First-principles data

## PdAlSn in F-43m, #216
rev-vdW-DF2 results
lowest zone-centre optic mode frequency (negative when imaginary): 167.3 cm-1

## wurtzite indium phosphide, +1.5% uniaxial strain along [1-100], other dimensions held
DFT-PBEsol results
calculated minimum direct band gap: 0.531 eV
lab value: InP (wurtzite, P63mc): band gap 1.49 eV (nanostructure, 10 K, transient Rayleigh scattering)